DFT results

According to DFT (r2SCAN), InGaN₂ (P3m1) (uniaxial [0001] strain of -3%, laterally clamped) has a min. optical phonon freq. at Γ (imag. as negative) of 106.7 1/cm.
At the hybrid DFT (HSE06) level, titania (TiO₂) (C2/m) shows a min. optical phonon freq. at Γ (imag. as negative) of 145.4 1/cm.
At the r2SCAN+SOC level, InAl₄P₃As₂ (I-4m2) shows an electron effective mass of 0.39 mₑ.
According to SOGGA, HfZr₃ (Pmm2) has an enthalpy of formation of 0.00 eV/atom.
At the r2SCAN+rVV10 level, PtAgCu₃ (Cm) shows a calculated band gap E_g of 0.00 eV.
At the LDA (VWN) level, AgAl5 (P4/mmm) shows a DOS within ~0.2 eV of E_F of 0.373 states/eV per atom.
According to PET-OMAD-S (machine-learned potential), ZnTl₂Se₄ (I-4) has a B_0 of 30 GPa.
According to PET-OMat-S (machine-learned potential), SrBaCu₂As₂ (P-3m1) has an average volume per atom of 24.2 Å^3/atom.
According to rVV10, HfPtSSe₃ (P3m1) (+3% isotropic strain within the (0001) plane) has a strain energy of 18.45 meV/atom and a mean in-plane stress σ_∥ (positive = tensile) of 4.055 GPa.
At the DFT (PBEsol) level, Au2AgZn (R-3m) (remark: without LO-TO splitting) shows a maximum zone-center phonon frequency (no LO-TO splitting) of 200 1/cm.
At the MACE-MPA-0 (machine-learned potential) level, BaBiO2I (Cmcm) shows a max. Γ phonon freq. (computed cell) of 501.9 1/cm.
According to DFT-LDA, MgSbAs (Pna2₁) has a hole conductivity effective mass (directional harmonic mean) of 0.450 mₑ.
At the hybrid DFT (HSE06) level, rutile GeO2 (P42/mnm) (+6.75% shear strain between [001] and [110]) (remark: doubtful: two programs disagree under PBEsol) shows a calculated direct band gap of 3.781 eV. As measured, unstrained GeO2 (rutile, P42/mnm) has a band gap of 4.68 eV (10 K, optical absorption).
At the rVV10 level, Ag₂HfBr₄Cl₂ (C2/m) shows an average volume per atom of 28.0 Å^3/atom.
At the hybrid DFT (HSE06) level, ZrAg₂In (P4mm) shows a min. optical phonon freq. at Γ (imag. as negative) of 85.01 1/cm.
At the HSEsol level, HfSb2 (I4/mcm) shows a min. optical phonon freq. at Γ (imag. as negative) of 54.88 1/cm.
At the r2SCAN+rVV10 level, AgCd2InS4 (I-42m) (at 6 GPa) shows an average volume per atom of 22.8 Å^3/atom.
At the DFT (PBEsol) level, RbBa₂SbO (P4/mmm) shows an average volume per atom of 31.0 Å^3/atom.
According to DFT (PBEsol), KAsTe₂ (R3m) has a θ_D from elastic constants of 201.4 K.
According to DFT (r2SCAN), lithium hexafluorogermanate (Li₂GeF₆) (P-31m) (with the lattice vectors of Li₂PbF₆) has an avg. NN distance r_NN of 1.907 Å and an average of the 6 shortest interatomic distances from the Ge site of 1.835 Å.
According to DFT (PBEsol), Nb2W3Mo4 (P-3m1) has a calculated band gap E_g of 0.00 eV.
According to PET-MAD-S 1.6+D3(BJ) (machine-learned potential), Li2InAlTe4 (I-4) has a B_0 of 28 GPa.
According to SG4, YSbO₃ (R3m) (at 1.5 GPa) has a min. optical phonon freq. at Γ (imag. as negative) of 127.8 1/cm, a mean electronic dielectric constant ε_∞ of 4.115, a n_∞ (orientational average) of 2.029 and a n_e − n_o of -0.081.
At the PET-OMat-S (machine-learned potential) level, Nb₂Co₂GaSb (I-42d) shows an average volume per atom of 16.7 Å^3/atom.